{"formula": "La2Rh3Au", "sg": "R-3m", "case": "on the lattice of La2Rh3Ni", "xc": "r2SCAN", "mean distance to the nearest neighbour [Å]": 2.753, "mean distance from the Au site to its 6 nearest neighbours [Å]": 2.614}
{"formula": "YNiZnSi2", "sg": "I-4m2", "xc": "PBEsol", "formation energy [eV per atom]": -0.7}
{"formula": "Y6Ge3Se2S", "sg": "C2/m", "xc": "WC", "computed band gap [eV]": 0.0}
{"formula": "Sn2SiGe3", "sg": "Cm", "xc": "HSE12s", "computed smallest direct gap [eV]": 0.434}
{"formula": "SrTiIrGa", "sg": "F-43m", "xc": "BLYP", "birefringence (extraordinary less ordinary index)": 0.000}
{"formula": "ZrNI", "sg": "P4/nmm", "xc": "HSE06+D3(BJ)", "computed smallest direct gap [eV]": 2.755}
{"formula": "Ge3Si2C", "sg": "P3m1", "case": "+1% biaxial strain in the (10-10) plane", "xc": "SCAN", "density of states within about 0.2 eV of the Fermi level [states/eV per atom]": 0.068}
{"formula": "delafossite ScCuO2", "sg": "R-3m", "case": "-1.2% uniaxial strain along [0001]", "xc": "sX-LDA", "computed band gap [eV]": 4.1, "observed": "unstrained ScCuO2 (3-layer polytype, R-3m): optical gap = 3.88 eV (powder, UV-vis absorption spectra)"}
{"formula": "GeGa2O4", "sg": "Ama2", "case": "-2% biaxial strain in the (010) plane", "xc": "HSE06", "computed band gap [eV]": 4.7}
{"formula": "spinel MgV2O4", "xc": "SevenNet-0 (machine-learned potential)", "remark": "not the ground state", "volume [Å³ per atom]": 11, "observed": "volume = 10.66 Å³/atom (diffraction)"}
{"formula": "NiCu2", "sg": "I4/mmm", "case": "-1.6% uniaxial strain along [110]", "xc": "r2SCAN", "density of states within about 0.2 eV of the Fermi level [states/eV per atom]": 0.593, "mean Fermi velocity [10⁵ m/s]": 5.009, "energy relative to the unstrained cell [meV/atom]": 0.742, "uniaxial stress, positive in tension [GPa]": -1.423}
{"formula": "PbRu2O6", "sg": "P-31m", "case": "on the lattice of PbMn2O6", "xc": "r2SCAN", "density of states within about 0.2 eV of the Fermi level [states/eV per atom]": 0.633}